Simulation summary

Within DFT-r2SCAN, In₄As₃N in P4̄3m, cubic is found to have a volume of 24.7 Å³/atom.
LaAs in P6₃/mmc, hexagonal (hexagonal wurtzite as starting point) was studied in MACE-MPA-0 (machine-learned potential), where its volume equals 35.4 Å³/atom. Experiment gives LaAs (Fm-3m) a volume of 28.72 Å³/atom (diffraction).
ZnCdTe₂ in P4̄m2, tetragonal (at p = 4.5 GPa) was studied in bond-order (force field), where its volume equals 28.1 Å³/atom.
α-CsPbI₃ was studied in PET-OMAD-S (machine-learned potential), where its volume equals 48.7 Å³/atom. As measured, CsPbI3 (Pnma) has a volume of 44.51 Å³/atom (295 K, diffraction).